Calculated properties

aluminum oxide (space group R-3, rhombohedral)
functional: MACE-MPA-0 (machine-learned potential)
energy of formation: -3.11 eV/atom
expt.: Al2O3 (rhombohedral, R-3c): formation enthalpy -1675.7 kJ/mol (298 K)

GeSiO4 (space group Cmmm), (100) surface, 12.3 Å film
functional: PBE+D3
surface energy: 1.48 J/m2

Sn3SiC4 (space group P-43m)
functional: PBE
energy of formation: 0.56 eV/atom

MoSeTe (space group P3m1, trigonal)
functional: PET-OMat-S+D3(BJ) (machine-learned potential)
volume: 21.9 Å³/atom

Si<sub>2</sub>CGe (space group R3m, rhombohedral), (11-20) facet, 10.1 Å thick film
functional: r2SCAN
remark: doubtful: the cells may differ in a second way, such as a distortion that only some of them made, so their differences needn't come from the stated change
surface energy: 0.57 J/m2

In6Ga6P9SbAs2 (space group Pm)
functional: r2SCAN
remark: doubtful: it includes the strain energy of another functional's geometry
energy of formation: -0.38 eV/atom

TaWCo<sub>4</sub> (space group P-6m2, hexagonal)
functional: r2SCAN
remark: doubtful: it includes the strain energy of another functional's geometry
energy of formation: 0.07 eV/atom

KRb2Au3Sb2 (space group R-3m)
functional: LDA
elastic constant C33: 63.03 GPa
elastic constant C44: 9.34 GPa
highest zone-centre vibration of the computed cell: 212.3 cm⁻¹
energy of mixing from Rb3Au3Sb2 and K3Au3Sb2 in the R-3m structure: 22.08 meV/atom
Poisson's ratio (Hill average): 0.339
longitudinal speed of sound in a polycrystal: 2.544 km/s

Li<sub>3</sub>InCo<sub>2</sub>O<sub>6</sub> (space group C2/m, monoclinic)
functional: PBEsol
remark: doubtful
hole mass (harmonic mean over directions): 4.192 m_e

TiIn (space group P-6m2, hexagonal), (11-20) facet, 7.7 Å thick film
functional: PBE
work function: 3.71 eV

2H-aluminium phosphide, neutral phosphorus vacancy, 36-atom host supercell, Al-rich regime
functional: PET-OMat-S (machine-learned potential)
defect formation energy: 2.60 eV

cubic diamond (carbon), neutral interstitial hydrogen, 54-atom simulation cell, with respect to the elemental phases
functional: PW91
remark: doubtful: it includes the strain energy of another functional's geometry
defect formation energy: 5.43 eV

alpha-NaS (space group P-62m)
functional: PBEsol
lattice constant a: 7.594 Å
lattice constant c: 5.267 Å
density: 2.085 g/cm³
mean distance to the nearest neighbour: 2.505 Å
mean distance from Na to its 6 nearest neighbours: 2.868 Å
expt.: a = 7.629, c = 5.394 Å (X-ray rotation and powder photographs), density 2.01 g/cm³ (α, Na2O2 type)

Al2SeS (space group P-6m2), neutral S interstitial, 72-atom cell
functional: PBE+D3(BJ)
largest shift of a host atom: 0.745 Å

BiSbSeTe<sub>2</sub> (space group R3m, rhombohedral), two-dimensional structure, 2 layers thick
functional: revPBE+D3(BJ)
remark: doubtful
ionization energy: 4.90 eV

α-cadmium sulphate
functional: r²SCAN+D3(BJ)
energy of formation: -1.58 eV/atom
expt.: formation enthalpy -925.9 kJ/mol (298 K)